DFT results

compound; symmetry; system; functional; result; experiment
ZnSr₂GeN; P2₁/m; (010) surface plane, 3.8 Å thick; HSE06 hybrid DFT; calculated lowest direct bandgap 1.036 eV; -
HgCd₂Te₃; Cmc2₁; -; TASK; calculated lowest direct bandgap 1.149 eV; -
Mo₂WS₃Te₃; Cm; 2D sheet, 1L nanosheet; HSE06+D3(BJ); "calculated lowest direct bandgap 1.856 eV; direction-averaged hole mass mh (harmonic mean) 2.842 mₑ"; -
AgScSe₂; P3̄m1; -; HSE06 hybrid DFT; calculated lowest direct bandgap 2.272 eV; -
delafossite copper aluminum oxide; R3̄m; (112̄0) surface plane, 5.7 Å thick; HSE06 hybrid DFT; calculated lowest direct bandgap 3.006 eV; -
bismuth orthoborate (BiBO₃); P2₁/c; (100) surface plane, 12.4 Å thick; r²SCAN+D3(BJ); calculated lowest direct bandgap 4.191 eV; -
Pb₃S₂Se; Immm; (001) surface plane, 12.7 Å thick; SG4; calculated lowest direct bandgap 1.055 eV; -
Cd₄MgSe₂Te₃; R3m; (112̄0) surface plane, 8.9 Å thick; HSE03; calculated lowest direct bandgap 2.115 eV; -
scheelite-type CaMoO4; I41/a; (001) surface, 5.7 Å film; r2SCAN meta-GGA; calculated lowest direct bandgap 4.043 eV; bulk CaMoO4 (I41/a): band gap 3.87 eV (powder, optical band gap)
B₅P₂AsSb₂; R3m; -; HSE06 hybrid DFT; calculated lowest direct bandgap 2.060 eV; -
Bi5SbSe3Te6; Cm; sheet, 2 layers; HSE06+D3(BJ); calculated lowest direct bandgap 0.877 eV; -
1T-hafnium disulfide; P3̄m1; 2D sheet, 3L; PBE0@PBE; calculated lowest direct bandgap 3.663 eV; -
Zr₃S₂Se₄; C2/m; -; HSE06+D3(BJ); "calculated lowest direct bandgap 1.166 eV; direction-averaged hole mass mh (harmonic mean) 0.471 mₑ"; -
gamma′-gallium selenide; -; 2D sheet, 1L nanosheet; HSE06+D3; calculated lowest direct bandgap 2.864 eV; bulk GaSe (hexagonal layered): smallest direct gap 2.2 eV
ordered In₀.₂₅Al₀.₇₅Sb; Cm; (010) surface plane, 11.1 Å thick; r2SCAN meta-GGA; calculated lowest direct bandgap 1.170 eV; -
Ag₂GeSTe₂; Cmc2₁; (010) surface plane, 10.9 Å thick; HSE12s; calculated lowest direct bandgap 1.236 eV; -